Calculated properties

Au-In-Sn compound AuIn2Sn2 [#15], uniaxial [001] strain of +3.6%; GGA-PBE (remark: doubtful); energy relative to the unstrained cell: 3.816 meV/atom
tungsten tantalum chromium nitride (WTa5Cr2N8) [#12]; MACE-MPA-0 (machine-learned potential); shear modulus (Hill average): 157.5 GPa; Young's modulus (Hill average): 411.5 GPa; Poisson's ratio (Hill average): 0.306; longitudinal speed of sound in a polycrystal: 6.530 km/s; transverse speed of sound in a polycrystal: 3.452 km/s; elastic Debye temperature: 529.0 K
CoAg2Al [P3m1]; r²SCAN; density of states within about 0.2 eV of the Fermi level: 0.386 states/eV per atom; mean Fermi velocity: 5.970 10⁵ m/s; spin polarisation near the Fermi level: -12.70 %
zinc-blende GaAs [F-43m], +4.5% shear strain between [110] and [001]; GFN1-xTB (tight binding) (remark: without LO-TO splitting); top optical phonon: 222 cm⁻¹ [expt.: unstrained GaAs (F-43m): highest zone-centre phonon 267.5 cm⁻¹ (zone-centre TO phonon)]
WC-type niobium nitride; revTPSS; density of states within about 0.2 eV of the Fermi level: 0.102 states/eV per atom
Pt-Fe-Co-Ni compound PtFeCo3Ni3 [#99], under biaxial strain of -1.5% in the (001) plane; GGA-PBEsol; density of states within about 0.2 eV of the Fermi level: 1.137 states/eV per atom; spin polarisation near the Fermi level: -67.15 %; largest spin moment on one atom: 2.777 μB
Zn2SeTe [#160], (0001)-plane biaxial strain: +1.5%, cell clamped out of plane; GGA-PBEsol; calculated band gap: 0.5 eV [expt.: unstrained ZnSe0.5Te0.5 (alloy, F-43m): band gap 2.12 eV]
Ir-Co compound IrCo5 [#12], uniaxial [100] strain of +1%; LDA (VWN); density of states within about 0.2 eV of the Fermi level: 1.468 states/eV per atom; spin polarisation near the Fermi level: -26.23 %; largest spin moment on one atom: 1.727 μB
lutetium aluminum carbide (LuAl3C3) [#194]; GGA-PBEsol; energy of formation: -0.4 eV per atom
cerium tin oxide (Ce3SnO8) [#123]; GGA-PBE (remark: doubtful); hole mass (harmonic mean over directions): 1.977 m_e
Ti3MoSi4 [Pm]; GGA-PBEsol; calculated band gap: 0.0 eV
Zr-Co-In compound Zr4Co2In5 [#10], under biaxial strain of +1.5% in the (001) plane; GGA-PBEsol; volume: 20 Å³ per atom